DFT results

According to PBE, CsCl [P63/mmc] has a computed electronic band gap of 4.55 eV. Experiment gives CsCl (Pm-3m) a band gap of 8.3 eV.
According to r2SCAN+rVV10, CdHgSeTe [Pmm2] ((001) biaxial strain, ε = -1%) has a strain energy of 0.795 meV per atom and an average in-plane stress (σ$_{xx}$ + σ$_{yy}$)/2 (tensile > 0) of -0.389 GPa.
According to SevenNet-l3i5 (machine-learned potential), ordered Ge$_{0.25}$Si$_{0.75}$O$_{2}$ [C2] ((001) biaxial strain, ε = +2%) has a mean atomic volume of 16.1 Å³/atom.
According to PBE, a 2D sheet of As$_{2}$ScSbSe$_{2}$Te$_{4}$ has an avg. NN distance r$_{NN}$ of 2.736 Å, a separation of the outermost nuclei along the surface normal of 7.191 Å, an a of 4.023 Å, a unit-cell edge length b of 7.313 Å and a mean first-shell distance ⟨R⟩ for the As site of 2.801 Å.
According to PET-OMAD-S (machine-learned potential), NbWO$_{4}$ [Cmmm] has a lowest ω$_{opt}$(Γ) (< 0 if imaginary) of 131.1 cm-1.
According to PBE+D3(BJ), TaMoS$_{3}$Se [P3m1] ((0001) biaxial strain, ε = -1%) has a D(E) averaged from about 0.2 eV below to about 0.2 eV above E$_{F}$ of 0.437 states/eV per atom, a strain energy of 3.234 meV per atom and an average in-plane stress (σ$_{xx}$ + σ$_{yy}$)/2 (tensile > 0) of -2.635 GPa.
According to MACE-MPA-0 (machine-learned potential), Ti2N2O [Cmc21] (remark: without LO-TO splitting) has a highest optical phonon frequency at Γ of 743 cm-1.
According to GLLB-SC, a sheet of VReSe4 has a computed electronic band gap of 1.43 eV.
At the PW91 level, Co4NiAl5 [P4/m] (-1.2% biaxial strain in the (001) plane) shows a D(E) averaged from about 0.2 eV below to about 0.2 eV above E$_{F}$ of 0.541 states/eV per atom, a spin polarisation of the electronic states near the Fermi level of 30.74 % and a highest spin moment of any atom of 0.267 Bohr magnetons.
At the rev-vdW-DF2 level, VMoS$_{3}$Se [P3m1] (at the lattice parameters of NbMoS$_{3}$Se) shows a net magnetization of 0.14 Bohr magnetons per atom.
According to WC, Li4Ti2SiGeO10 [P-4m2] (remark: doubtful: it includes the strain energy of another functional's geometry) has a formation energy from the elements of -2.54 eV atom⁻¹.
According to AM05, L21 Cu$_{2}$CoSn (remark: not the ground state) has a net magnetization of 0.24 Bohr magnetons per atom.
According to LDA, hexagonal diamond elemental tin [P6$_{3}$/mmc] has a mean atomic volume of 34.2 Å³/atom. Experiment gives Sn (I41/amd) a volume of 27.05 Å³/atom (diffraction).
At the RPBE level, Sn2PbSi [R3m] shows a formation energy from the elements of 0.22 eV atom⁻¹.
According to PBEsol, a 2D sheet of PbBi$_{2}$Te$_{4}$ has an average in-plane Young's modulus Y$_{2D}$ of 69.52 N/m.
At the PBE level, tritin tetranitride [P31c] shows a computed lowest direct band-gap energy E$_{dir}$ of 0.379 eV. In the lab, Sn3N4 (γ, spinel, Fd-3m) shows a band gap of 1.55 eV.
According to PBE, GaBP$_{2}$ [P-4m2] has a computed lowest direct band-gap energy E$_{dir}$ of 0.759 eV.
At the r2SCAN level, RbLaS2 [R-3m] (+2.4% biaxial strain in the (10-10) plane, other dimensions held) shows a static k value of 13.1.
At the PBE+U level, Ca2V2CrO8 [C2/m] shows a mean atomic volume of 12.3 Å³/atom.
According to PBE, CsInP$_{2}$S$_{6}$ [Imm2] has a mean atomic volume of 31.6 Å³/atom.
According to r2SCAN, Rb$_{2}$MnS$_{2}$ [Ibam] has a highest spin moment of any atom of 4.351 Bohr magnetons.
According to r2SCAN, TiVSi$_{2}$ [Pmm2] has a mean atomic volume of 13.9 Å³/atom.
According to MACE-MPA-0 (machine-learned potential), TaW$_{2}$N$_{3}$ [P-62c] has a mean atomic volume of 10.1 Å³/atom.
According to rev-vdW-DF2, GeBi$_{4}$Te$_{7}$ [P-3m1] ((0001) biaxial strain, ε = -1.5%) has an out-of-plane strain normal to (0001) of 1.679 %.
According to PBE, Lu$_{5}$Fe$_{2}$C$_{7}$ [Cmmm] has a net magnetization of 0.00 Bohr magnetons per atom.
According to MACE-MPA-0 (machine-learned potential), Sn2Si3C4Ge [R3m] has a compression modulus of 136 GPa.
According to PBEsol, Ga2PAs [Pmn21] (+2.4% uniaxial strain along [010], other dimensions held) has a strain energy of 5.195 meV per atom and an applied uniaxial stress (σ > 0 for tension) of 3.357 GPa.
According to RPBE, nickel [Fm-3m] has an elastic-constant Debye temperature T$_{D}$ of 478.4 K. Measurements on it find a Debye temperature of 472 K (resistivity).
At the PBEsol level, cubic calcium titanium trioxide (remark: without LO-TO splitting) shows a highest optical phonon frequency at Γ of 589 cm-1.
According to PBEsol, PtCo$_{7}$Ge$_{7}$Si [Cm] has a mean atomic volume of 13.0 Å³/atom.
According to PET-OMat-S (machine-learned potential), Fe2Co3Pt [Cmmm] (-3% biaxial strain in the (001) plane) has a strain energy of 2.541 meV per atom and an average in-plane stress (σ$_{xx}$ + σ$_{yy}$)/2 (tensile > 0) of -0.069 GPa.
At the Stillinger-Weber (force field) level, HgZnS2 [P3m1] (-2% uniaxial strain along [11-20]) shows a strain energy of 2.311 meV per atom and an applied uniaxial stress (σ > 0 for tension) of -1.533 GPa.